Simulation summary

BLYP gives AuGaSeTe (P3m1) (at 2 GPa) an electronic density of states near the Fermi level (within about 0.2 eV) of 0.224 states/eV per atom and an average v_F of 2.811 10⁵ m/s.
PBE0@PBE predicts that WMoS2Se2 (P3m1) has a calculated electronic band gap of 1.83 eV. Experimentally, WMoS2Se2 (alloy, P63/mmc) has an optical gap of 1.74 eV (nanostructure, UV-Vis absorbance).